compound; space group; system; theory; result; measured
ordered CdS₀.₄Se₀.₂Te₀.₄; R3m; -2.25% uniaxial strain along [0001], other dimensions held; r²SCAN+D3(BJ); computed minimum vertical band gap 0.518 eV; -
cubic ZnS; -; +0.75% uniaxial strain along [111]; PBEsol; mean atomic volume 19.3 A^3/atom; unstrained ZnS (F-43m): volume = 20.51 Å³/atom (diffraction)